Calculated properties

Crystal; Symmetry; System; Theory; Result; experiment
orthorhombic Ni5CuBi2; Amm2; -; DFT-PBE; atomic volume 14.6 Å3/atom; -
monoclinic As2Se3 (diarsenic triselenide); C2/m; -; vdW-DF-cx; atomic volume 23.5 Å3/atom; volume = 23.13 Å³/atom (diffraction)
tetragonal CuSe (cupric selenide); P4/nmm; -1.5% uniaxial strain along [100]; DFT (LDA); "density of electronic states g(E) within roughly 0.2 eV on either side of the Fermi level 0.664 states/eV per atom; mean carrier speed at the Fermi energy 4.829 10⁵ m/s"; -
monoclinic TiVO4; Cm; -; revTPSS; calculated E_gap 0.29 eV; -
orthorhombic ordered Ge0.25Si0.75O2; Immm; +3% shear strain between [010] and [001]; DFT-HSE06; calculated minimum direct band gap 5.446 eV; -
orthorhombic YScIn2N4; Pmm2; -; DFT-PBE; "G_Hill 89.77 GPa; aggregate Young's modulus Y (VRH) 227.8 GPa; Poisson's ratio (Voigt–Reuss–Hill average) 0.269; polycrystalline longitudinal sound velocity 6.536 km s⁻¹; transverse acoustic velocity v_T in polycrystalline form 3.676 km s⁻¹"; -
tetragonal Li6NBr3; I4/m; -3% uniaxial strain along [100]; HSE06@PBE; calculated E_gap 3.39 eV; -
tetragonal ZrAg; P4/nmm; on the lattice of TiAg; DFT-PBEsol; calculated E_gap 0.00 eV; -
SnSiO4; Cmmm; -; r²SCAN+D3(BJ); m_h* (harmonic average over directions) 1.366 m0; -
diamond (carbon); -; -; PBE0; calculated E_gap 6.50 eV; band gap = 5.47 eV (diamond, 300 K)
NbS2 (niobium(IV) sulfide); -; nanosheet; DFT-PBE; density of electronic states g(E) within roughly 0.2 eV on either side of the Fermi level 0.891 states/eV per atom; -
Cd2HgS3; P3m1; +2% biaxial strain in the (0001) plane, other dimensions held; DFT-r2SCAN; m_h* (harmonic average over directions) 0.175 m0; -